{"compound": "ordered Cd0.25Zn0.75Se", "space_group": "P-43m", "method": "WC", "enthalpy of formation [eV atom⁻¹]": -0.58}
{"compound": "PtAuSn8", "system": "film with its surfaces parallel to the (010) planes, roughly 12 angstroms thick, using the ordered phase's crystallographic axes", "method": "HSE06 hybrid DFT", "calculated energy band gap [eV]": 0.00}
{"compound": "(010) TiIrSi2 surface", "space_group": "P2_1/m", "system": "4.0 Å thin film", "method": "DFT (PBE)", "remark": "doubtful: it includes the strain energy of another functional's geometry", "surface energy per unit area [J/m²]": 1.36}
{"compound": "AuCu", "space_group": "P-6m2", "system": "(11-20) surface, 4.3 Å film", "method": "r2SCAN meta-GGA", "vacuum work function [eV]": 5.03}
{"compound": "Sc2O3", "space_group": "R-3c", "method": "DFT (PBEsol)", "volume [Å^3/atom]": 11.6, "measured": "Sc2O3 (Ia-3): volume 11.89 Å³/atom (296 K, diffraction)"}
{"compound": "TiSnS2Se2", "space_group": "P2/m", "system": "2D form, number of layers: 1", "method": "PBE+D3(BJ)", "electronic density of states near the Fermi level (within about 0.2 eV) [states/eV per atom]": 0.175}
{"compound": "Sb2Te3", "system": "2D form", "method": "RPBE", "CBM depth below vacuum [eV]": 4.22}
{"compound": "Ga2Al3P2As3", "space_group": "Imm2", "method": "PET-OMAD-S+D3(BJ) (machine-learned potential)", "Θ_D (elastic) [K]": 373.9}
{"compound": "MgHg2S2Se", "space_group": "P3m1", "method": "HSE06 hybrid DFT", "calculated smallest direct gap [eV]": 0.785}
{"compound": "(110) L21 Co2FeAl surface", "system": "6.0 Å thin film", "method": "DFT (PBE)", "remark": "doubtful: it includes the strain energy of another functional's geometry", "surface energy per unit area [J/m²]": 2.29}
{"compound": "KEuAu2Al2", "space_group": "Cm", "method": "DFT (PBE)", "unit cell dimension a [Å]": 10.87, "unit-cell parameter b [Å]": 4.871, "c-axis length [Å]": 7.621, "ρ_calc [g/cc]": 7.275, "average nearest-neighbor distance ⟨d_NN⟩ [Å]": 2.808, "angle between the a and c axes of the conventional cell [degrees]": 133.7}
{"compound": "MoSiC2", "space_group": "P63mc", "system": "(11-20) surface, 6.2 Å film", "method": "DFT (PBE)", "vacuum work function [eV]": 4.70}
{"compound": "Ag2TaNbO6", "space_group": "R-3", "system": "(11-20) surface, 5.5 Å film", "method": "DFT-LDA", "calculated energy band gap [eV]": 2.27}
{"compound": "CaHBr", "space_group": "P4/nmm", "system": "2D form, layer count 2", "method": "r²SCAN+D4", "CBM depth below vacuum [eV]": 2.49}
{"compound": "PdNi", "space_group": "R-3m", "system": "(10-10) surface, 6.2 Å film", "method": "DFT (PBE)", "surface energy per unit area [J/m²]": 1.62}
{"compound": "(111) Cu3Au-type PtNi3 surface", "system": "6.3 Å thin film", "method": "DFT (PBE)", "vacuum work function [eV]": 5.15}
{"compound": "2H-WTe2", "system": "2D form, layer count 3", "method": "PBE+rVV10L", "CBM depth below vacuum [eV]": 3.75}
{"compound": "Pb2SnSe3", "space_group": "P-3m1", "method": "PET-MAD-S 1.6 (machine-learned potential)", "enthalpy of formation [eV atom⁻¹]": -0.59}
{"compound": "SnGeSi", "space_group": "P3m1", "system": "neutral Si-on-Sn antisite (next to 1 Ge and 3 Si), 36-atom cell", "method": "DFT (PBE)", "mean outward displacement of first-shell atoms from the defect site [Å]": -0.183, "largest host-atom relaxation distance [Å]": 0.197}
{"compound": "NiSi2", "space_group": "Fm-3m", "system": "(111) surface, 9.3 Å film", "method": "DFT-LDA", "vacuum work function [eV]": 4.59, "measured": "NiSi2 (Fm-3m): work function 5.03 eV"}
{"compound": "HfZrN2", "space_group": "P-6m2", "method": "r2SCAN meta-GGA", "volume [Å^3/atom]": 11.8}
{"compound": "Li2PbGeS4", "space_group": "I-42m", "system": "substitutional antimony impurity at the germanium site (Sb_Ge), 1/4 substitution", "method": "r2SCAN meta-GGA", "total spin moment m_s of the cell [μB]": 0.998, "largest local magnetic moment (spin contribution) [μB]": 0.130}
{"compound": "PtNiSi2", "space_group": "P4mm", "method": "DFT (PBEsol)", "electronic density of states near the Fermi level (within about 0.2 eV) [states/eV per atom]": 0.258}
{"compound": "HfCr2", "space_group": "P63/mmc", "method": "DFT (PBEsol)", "electronic density of states near the Fermi level (within about 0.4 eV) [states/eV per atom]": 0.833}